DFT results

GdGa2 in P6/mmm (+3% uniaxial strain along [1-100], other dimensions held) was studied in r2SCAN meta-GGA, where its theoretical VBM–CBM gap equals 0.00 eV. Within HSE06 hybrid DFT, scheelite-type ScVO4 in I41/a (-2.4% uniaxial strain along [110], other dimensions held) is found to have a theoretical VBM–CBM gap of 3.99 eV. Experiment gives unstrained ScVO4 (I41/amd) an optical gap of 3.49 eV (77 K, lowest band of the luminescence excitation spectrum). Within PBEsol+D3(BJ), barium oxide in P63mc, #186 is found to have a theoretical VBM–CBM gap of 2.30 eV. Measurements on BaO (rocksalt, Fm-3m) find a band gap of 4.0 eV. Within HSE06 hybrid DFT, Ba2VInAl2S8 in P-42m, #111 is found to have a theoretical VBM–CBM gap of 2.72 eV. ScFeGe in I4/mmm, #139 (antiferromagnetic order between adjacent (100) planes) was studied in SOGGA11, where its theoretical VBM–CBM gap equals 0.00 eV. SnSi6CGe6 in Cm, #8 was studied in r2SCAN meta-GGA, where its theoretical VBM–CBM gap equals 0.00 eV. Within HISS, C5H5NTe3 in P-1, #2 is found to have a theoretical VBM–CBM gap of 0.94 eV. CS2 in P42/mnm (at 0.5 GPa) was studied in HSE03, where its theoretical VBM–CBM gap equals 3.61 eV. Within B3LYP, Ge4RuP4 in P1 (-1.5% uniaxial strain along [100]) is found to have a theoretical VBM–CBM gap of 2.42 eV. delafossite PdCoO2 (+2.4% shear, axes [1-100] and [0001]) was studied in r2SCAN meta-GGA, where its theoretical VBM–CBM gap equals 0.00 eV. As measured, unstrained PdCoO2 (delafossite, R-3m) has a band gap of 0 eV (metallic, no gap). Pb2Hg2S3Te in Amm2, #38 was studied in HSE06 hybrid DFT, where its theoretical VBM–CBM gap equals 1.08 eV. Na3Mn2BiO6 in C2, #5 ((001) biaxial strain, ε = +2.25%) was studied in DFT (PBEsol), where its theoretical VBM–CBM gap equals 1.05 eV.